DFT results

crystal & symmetry & method & remark & result & lab value \\
\hline
CuFeF$_6$ & R-3 & r²SCANh & - & largest local moment 4.01 μB; volume magnetization μ$_{0M}$ 0.36 T; FM stabilisation energy against the most favourable competing order 66 meV per magnetic atom & - \\
KFe$_2$S$_4$ & I4/m & r²SCAN & - & largest local moment 2.86 μB; volume magnetization μ$_{0M}$ 0.00 T; unsigned degree of spin polarisation at E$_F$ 0.0 %; FM stabilisation energy against the most favourable competing order -298 meV per magnetic atom & - \\
Ca$_2$Ni$_{17}$ & R-3m & r²SCAN & - & largest local moment 0.74 μB; volume magnetization μ$_{0M}$ 0.51 T; unsigned degree of spin polarisation at E$_F$ 67 %; FM stabilisation energy against the most favourable competing order 48 meV per magnetic atom & - \\
KVCl$_3$ & P6$_3$/mmc & r²SCAN+U & - & largest local moment 2.44 μB; volume magnetization μ$_{0M}$ 0.00 T; FM stabilisation energy against the most favourable competing order -116 meV per magnetic atom & - \\
AlRhF$_8$ & C2/m & r²SCAN & - & largest local moment 0.89 μB; volume magnetization μ$_{0M}$ 0.00 T; FM stabilisation energy against the most favourable competing order -2 meV per magnetic atom & - \\
BaMnCuP$_2$ & Cmme & r²SCAN & - & largest local moment 3.28 μB; volume magnetization μ$_{0M}$ 0.00 T; unsigned degree of spin polarisation at E$_F$ 0.0 %; FM stabilisation energy against the most favourable competing order -93.6 meV per magnetic atom & - \\
CaO$_6$ & C2/m & r²SCAN & - & largest local moment 0.29 μB; volume magnetization μ$_{0M}$ 0.00 T; FM stabilisation energy against the most favourable competing order -6.7 meV per magnetic atom & - \\
Rb2MnVO4 & I-4 & r²SCAN & - & largest local moment 3.85 μB; volume magnetization μ$_{0M}$ 0.34 T; FM stabilisation energy against the most favourable competing order -24.4 meV per magnetic atom & - \\
MoMn3B4 & Pmn21 & r²SCAN & - & largest local moment 2.50 μB; volume magnetization μ$_{0M}$ 1.15 T; unsigned degree of spin polarisation at E$_F$ 19 %; FM stabilisation energy against the most favourable competing order 38 meV per magnetic atom & - \\
ScMn2Ga & Pmmn & r²SCAN & - & largest local moment 3.58 μB; volume magnetization μ$_{0M}$ 0.00 T; unsigned degree of spin polarisation at E$_F$ 0.0 %; FM stabilisation energy against the most favourable competing order -90 meV per magnetic atom & - \\
fluorite-type FeF$_2$ & - & r²SCAN+U & - & largest local moment 3.59 μB; volume magnetization μ$_{0M}$ 0.00 T; FM stabilisation energy against the most favourable competing order -10 meV per magnetic atom & FeF2 (amorphous): saturation moment per atom = 1.3 μB (film, approximate; saturated at high field, below 21 K, magnetization); FeF2 (rutile, P42/mnm): ordered moment = 3.93 μB (single crystal, for Fe, high-energy nonresonant magnetic x-ray diffraction) \\
pyrophanite (MnTiO3) & R-3 & r²SCAN+U & - & largest local moment 4.15 μB; volume magnetization μ$_{0M}$ 0.00 T; FM stabilisation energy against the most favourable competing order -29 meV per magnetic atom & ordered moment = 4.55 μB (powder, for Mn, 4.2 K, neutron diffraction) \\
Na$_2$CrF$_4$ & P2$_1$/c & r²SCAN & the magnetic order is undecided & largest local moment 3.06 μB; volume magnetization μ$_{0M}$ 0.53 T; FM stabilisation energy against the most favourable competing order 0.0 meV per magnetic atom & - \\
KMn$_4$O$_8$ & C2/m & HSE06 & - & largest local moment 3.29 μB; volume magnetization μ$_{0M}$ 0.31 T; FM stabilisation energy against the most favourable competing order -11 meV per magnetic atom & - \\
Na2NiMn4Cl13 & P-1 & r²SCAN+U & the magnetic order is undecided & largest local moment 4.48 μB; volume magnetization μ$_{0M}$ 0.41 T; FM stabilisation energy against the most favourable competing order -2 meV per magnetic atom & - \\
NaFe$_{11}$O$_{16}$ & P1 & r²SCAN+U & - & largest local moment 3.95 μB; volume magnetization μ$_{0M}$ 0.00 T; FM stabilisation energy against the most favourable competing order -166 meV per magnetic atom & - \\
MgTiCu2 & P4/mmm & r²SCAN & - & largest local moment 0.39 μB; volume magnetization μ$_{0M}$ 0.12 T; unsigned degree of spin polarisation at E$_F$ 26 %; FM stabilisation energy against the most favourable competing order 0.0 meV per magnetic atom & - \\
K$_2$Fe$_5$O$_8$ & P-3 & r²SCAN+U & - & largest local moment 3.90 μB; volume magnetization μ$_{0M}$ 0.17 T; unsigned degree of spin polarisation at E$_F$ 41 %; FM stabilisation energy against the most favourable competing order -217 meV per magnetic atom & - \\
ReNF3 & I-4 & r²SCAN+rVV10 & - & largest local moment 0.41 μB; volume magnetization μ$_{0M}$ 0.00 T; FM stabilisation energy against the most favourable competing order -2 meV per magnetic atom & - \\
NdMnRh$_3$B & P6/mmm & r²SCAN & 4f moments left out & largest local moment 3.88 μB; volume magnetization μ$_{0M}$ 0.00 T; unsigned degree of spin polarisation at E$_F$ 0.0 %; FM stabilisation energy against the most favourable competing order -74 meV per magnetic atom & - \\
V$_2$SeBr$_2$ & P-3m1 & r²SCAN+rVV10 & - & largest local moment 2.52 μB; volume magnetization μ$_{0M}$ 0.00 T; FM stabilisation energy against the most favourable competing order -84.9 meV per magnetic atom & - \\
FeNiP & Pnma & GGA-PBE & - & largest local moment 1.60 μB; volume magnetization μ$_{0M}$ 0.00 T; unsigned degree of spin polarisation at E$_F$ 0.0 %; FM stabilisation energy against the most favourable competing order -41 meV per magnetic atom & - \\
K2NaOsO6 & Fmm2 & HSE06 & - & largest local moment 0.82 μB; volume magnetization μ$_{0M}$ 0.00 T; FM stabilisation energy against the most favourable competing order 0.0 meV per magnetic atom & - \\
NaCa$_2$CmSe$_4$ & I4/mmm & r²SCAN & - & largest local moment 6.75 μB; volume magnetization μ$_{0M}$ 0.00 T; FM stabilisation energy against the most favourable competing order -2 meV per magnetic atom & - \\